First-principles data

MACE-MPA-0 (machine-learned potential) gives cubic Fe8CN (space group Fm-3m, #225) a volume of 10.7 Å³/atom.

PBEsol gives orthorhombic magnesium zinc sulfide Mg5Zn2S7 (space group Immm, #71) a volume of 16.9 Å³/atom.

PBE gives FeIr2Sn3 (space group Cmmm) a volume of 20.0 Å³/atom.

MACE-MPA-0 (machine-learned potential) gives hexagonal InFeO3 (space group P63/mmc) a volume of 12.4 Å³/atom. In the lab, it shows a volume of 11.67 Å³/atom (296 K, diffraction).

PET-OMat-S (machine-learned potential) predicts that tetragonal Ti3Ta3C4N2 (space group P4mm, #99) has a volume of 10.6 Å³/atom.

PBE predicts that cubic strontium tin telluride SrSn3Te4 (space group Pm-3m, #221) has a volume of 34.3 Å³/atom.

PET-OMat-S (machine-learned potential) gives InAlAsSb (space group R3m) a volume of 29.7 Å³/atom.

PBE predicts that trigonal In2B5AlN8 (space group P3m1, #156) has a volume of 8.7 Å³/atom.

PBEsol gives tetragonal cesium lead magnesium bromide Cs2PbMgBr6 (space group P4/mmm, #123) a volume of 35.8 Å³/atom.

PBEsol gives trigonal Na2PO8Cl (space group P3, #143) a volume of 25.8 Å³/atom.

PET-OMAD-S+D3(BJ) (machine-learned potential) gives InGaAl4N6 (space group Cm) (+0.8% biaxial strain in the (100) plane) a volume of 11.3 Å³/atom.

PBE+D3(BJ) predicts that hexagonal copper cobalt sulfide CuCoS2 (space group P-6m2, #187) has a volume of 15.8 Å³/atom.

PBEsol predicts that Sn2GeSiO8 (space group C2) has a volume of 15.8 Å³/atom.

PBEsol predicts that HfZr2TaMo2 (space group Imm2) (-1.5% biaxial strain in the (001) plane) has a volume of 18.7 Å³/atom.

PBEsol predicts that rhombohedral intermetallic TiCu (space group R-3m, #166) has a volume of 13.8 Å³/atom. In the lab, TiCu (P4/mmm) shows a volume of 14.08 Å³/atom (diffraction).

PET-OMAD-S (machine-learned potential) predicts that willemite-II Si3N4 (space group I-43d) (-2% uniaxial strain along [111]) has a volume of 9.5 Å³/atom. Experimentally, unstrained Si3N4 (P63/m) has a volume of 10.40 Å³/atom (295 K, diffraction).

PET-OMAD-S (machine-learned potential) gives monoclinic platinum palladium telluride PtPdTe4 (space group P21/c, #14) (uniaxial [001] strain of +1.2%) a volume of 23.9 Å³/atom.

PBE gives fcc Ir (space group Fm-3m, #225) a volume of 14.4 Å³/atom. As measured, it has a volume of 14.15 Å³/atom (diffraction).

SevenNet-0 (machine-learned potential) predicts that orthorhombic lead zirconium tin oxide Pb2ZrSnO6 (space group Pmm2, #25) (uniaxial [100] strain of -1.5%) has a volume of 14.6 Å³/atom.

PET-OMat-S (machine-learned potential) gives rhombohedral tantalum molybdenum nitride TaMoN2 (space group R-3m, #166) (remark: doubtful: it relaxed to a cell whose proportions differ from the given one's by over 8%) a volume of 10.5 Å³/atom.

PBE predicts that LiAgFe2O4 (space group P2/m) has a volume of 12.2 Å³/atom.

PBE gives cubic intermetallic CoPt (space group Pm-3m, #221) a volume of 13.6 Å³/atom. As measured, CoPt (P4/mmm) has a volume of 13.34 Å³/atom (diffraction).

MACE-MPA-0 (machine-learned potential) predicts that cubic lanthanum ruthenium aluminum oxide La2RuAlO6 (space group Fm-3m, #225) has a volume of 11.9 Å³/atom.

PBE predicts that rock-salt SnC has a volume of 13.8 Å³/atom.